Rh2Al5 (P6_3/mmc) by r2SCAN => bulk modulus B_0 142 GPa
CuNbO3 (C2/m) by HSE06 => computed E_g^dir 2.25 eV [experiment: smallest direct gap = 2.09 eV (powder, diffuse reflectance)]
ScPd2B (P6_222) by r2SCAN => mean atomic volume 14.9 Å³/atom
CaAg2Te2 (P-3m1) by r2SCAN+rVV10 => bulk modulus B_0 49 GPa
KCaSiO3(OH) (P2_1) by r2SCAN+rVV10 => net magnetization 0.00 μB/atom
AgCuI2 (I-42d) by HSE06 => computed band gap 2.43 eV
Mg2Fe3Ga (P6_3/mmc) by r2SCAN => net magnetization 0.00 μB/atom
SrCu2O3 (Cmmm) by r2SCAN => D_calc 5.51 g/cm^3, energy above the convex hull of competing phases 8 meV per atom, cohesive energy (E_coh) 4.56 eV per atom
double perovskite Ca2TiSiO6 by HSE06 => computed E_g^dir 4.08 eV
ZrIrSi (Pnma), (013) facet by r2SCAN => surface energy per unit area 2.28 J/m^2
Sr2Bi2Se5 (P-3m1) by r2SCAN+rVV10 => formation energy from the elements -1.27 eV per atom
CaIn2SnN4 (I-42m) by the RPA on formation and cohesion (on r2SCAN's orbitals) => E_coh (RPA) 3.85 eV per atom
Sc(CH3PO3)F·H2O (P212121) by r2SCAN => computed band gap 5.46 eV
CoAs2 (P21/c) by HSE06 => computed E_g^dir 0.40 eV, computed E_g (with SOC) 0.27 eV [experiment: band gap = 0.35 eV (thermal gap, approximate)]
Sc2Rh3Au3 (Pmmm), (010) surface by r2SCAN => surface energy per unit area 1.84 J/m^2
Mn3Ir (P6_3/mmc) by r2SCAN => net magnetization after relaxing the spin orientations 0.00 T, stabilisation of the most favourable collinear or non-collinear magnetic structure with respect to FM 390 meV per magnetic atom
Y3Ni2Si2 (Immm) by r2SCAN => D_calc 5.19 g/cm^3, energy above the convex hull of competing phases 32 meV per atom, cohesive energy (E_coh) 5.16 eV per atom, density of states at the Fermi level 0.59 per eV per atom
ilmenite NaSbO3 (R-3) by HSE06 => computed E_g^dir 4.86 eV [experiment: band gap = 3.6 eV (ilmenite)]
Nd3CoGe2 (Pnma) by r2SCAN => D_calc 7.15 g/cm^3, energy above the convex hull of competing phases 51 meV per atom, density of states at the Fermi level 0.46 per eV per atom
FeCoAs4 (P2/m) by r2SCAN => shear modulus μ 109 GPa, E-modulus 258 GPa
LiAg4F5 (I4) by r2SCAN+rVV10 => formation energy from the elements -1.56 eV per atom
NaMnIO6 (P312) by r2SCAN+U => computed E_g^dir 2.69 eV
Zn3Te2S (Cc) by HSE06 => computed E_g^dir 2.34 eV
SrAg3Sb2 (P-3m1) by r2SCAN => D_calc 7.33 g/cm^3, energy above the convex hull of competing phases 77 meV per atom, cohesive energy (E_coh) 2.94 eV per atom, density of states at the Fermi level 0.56 per eV per atom
CuCrO4 (Cmcm) by G0W0 from r2SCAN => minimum direct quasiparticle gap within a single spin channel (G_0W_0, r²SCAN starting point) 2.11 eV, CBM spin splitting (G0W0, r²SCAN starting point) 0.00 eV, fundamental gap from single-shot GW on top of r²SCAN 2.01 eV, valence band edge spin splitting (G0W0 on r2SCAN) 0.00 eV
BeSO4 (I-4), (112) surface by r2SCAN => surface energy per unit area 0.61 J/m^2
Cs2SiO2(OH)2 (P-1) by r2SCAN => shear modulus μ 6 GPa, E-modulus 18 GPa
Gd3CuO6 (R-3) by r2SCAN+U+rVV10 => formation energy from the elements -2.94 eV per atom
Mn3Ga2Al2 (C2/m), (112) facet by r2SCAN => surface energy per unit area 1.14 J/m^2
BiNiO3 (P2_1/c) by r2SCAN => bulk modulus B_0 148 GPa
MgSiAsP (I212121) by HSE06 => computed E_g^dir 1.85 eV
Sc2IrGe2 (C2/m) by r2SCAN => mean atomic volume 18.1 Å³/atom